compound	symmetry	case	observed	method	remark	average volume per atom [Å3/atom]
CdHgZr2S6	R32	-1.6% biaxial strain in the (0001) plane	-	DFT (PBEsol)	-	21.8
Ag$_{2}$Ru	Fm$\bar{3}$m	-	-	DFT (PBEsol)	-	19.0
HfNb	Cmmm	-	-	PET-OMat-S (machine-learned potential)	-	20.0
PtCu3	Pm-3m	-	-	DFT (PBE)	-	13.0
Ag$_{5}$Eu	P6/mmm	(0001) in-plane biaxial strain of +0.5%	unstrained Ag5Eu (P6/mmm): volume 21.17 Å³/atom (diffraction)	PET-OMat-S (machine-learned potential)	-	22.0
chalcopyrite CGSe	I$\bar{4}$2d	(001) in-plane biaxial strain of +1%	unstrained CuGaSe2 (I-42d): volume 21.76 Å³/atom (293 K, diffraction)	DFT (PBE)	-	22.8
GaSc3N4	C2/m	-	-	DFT (PBEsol)	-	10.8
S$_{4}$Se$_{4}$Sn$_{3}$Ti	C2/m	-2.4% uniaxial strain parallel to [001]	-	r2SCAN meta-GGA	-	24.4
Ca$_{2}$PS$_{6}$Sb	Fm$\bar{3}$m	-	-	SevenNet-0 (machine-learned potential)	-	22.9
SnSi3C4	P3m1	-1.5% biaxial strain in the (0001) plane	-	LAK	-	11.6
GeO$_{6}$SiW	P2	(010) in-plane biaxial strain of -1.6%	-	rev-vdW-DF2	-	16.7
PdPtTe$_{4}$	C2/m	-	-	PET-MAD-S 1.6 (machine-learned potential)	-	25.9
Au4NF	P-43m	at 5 GPa	-	r2SCAN meta-GGA	-	17.8
SrFeCO2	P4/mmm	spins ferromagnetic	-	DFT (PBE)	-	11.9
lanthanum orthoniobate (LaNbO$_{4}$)	P$\bar{4}$m2	-	LaNbO4 (C2/c): volume 13.95 Å³/atom (diffraction)	RPBE	-	13.2
Ga3Al3PAs5	P3m1	-	-	GFN1-xTB (tight binding)	-	22.7
LiNbS$_{3}$	R3c	(0001) in-plane biaxial strain of +1%	-	PET-OMAD-S (machine-learned potential)	-	19.0
KMgP	P4/nmm	(110) in-plane biaxial strain of -4.5%	-	r2SCAN meta-GGA	-	23.2
θ-TaN	P-6m2	-	volume 10.78 Å³/atom (diffraction)	PW91	-	10.9
roquesite (copper indium disulfide)	-	-	volume 21.22 Å³/atom (diffraction)	PET-OMat-S (machine-learned potential)	-	21.7
CoIr$_{7}$Ti$_{4}$	C2/m	at 5 GPa	-	MACE-MPA-0 (machine-learned potential)	-	15.2
Cs2PbO3	Cmcm	+1% biaxial strain in the (001) plane	-	DFT (PBEsol)	-	22.5
Co3NiSi4	R3	-3% uniaxial strain along [1-100]	-	GFN1-xTB (tight binding)	-	11.6
CrHfO$_{5}$	C2	at 8 GPa	-	DFT (PBEsol)	doubtful	10.7
PtSi$_{8}$Ti$_{6}$Zr	Pm	+2.25% uniaxial strain parallel to [001]	-	r2SCAN meta-GGA	-	15.3
CHfNNb	R3m	-	-	CHGNet 0.3.0 (machine-learned potential)	-	11.7
Al$_{11}$Ti$_{3}$W$_{2}$	P4mm	-1.6% uniaxial strain parallel to [110]	-	PET-OMat-S (machine-learned potential)	-	15.4
GeS$_{2}$Sb$_{2}$Te$_{2}$	R3m	-	-	rVV10	-	27.8
zinc blende aluminium antimonide	-	-0.8% uniaxial strain parallel to [110]	unstrained AlSb (F-43m): volume 28.86 Å³/atom (diffraction)	r²SCAN+rVV10	-	29.2
TiMoSi4	Amm2	-1.6% uniaxial strain along [100]	-	DFT (PBEsol)	-	13.8
CsGaO$_{2}$	Fd$\bar{3}$m	-	-	DFT-LDA	-	18.9
ScAl2P3	P-6m2	-	-	MACE-MPA-0 (machine-learned potential)	-	16.9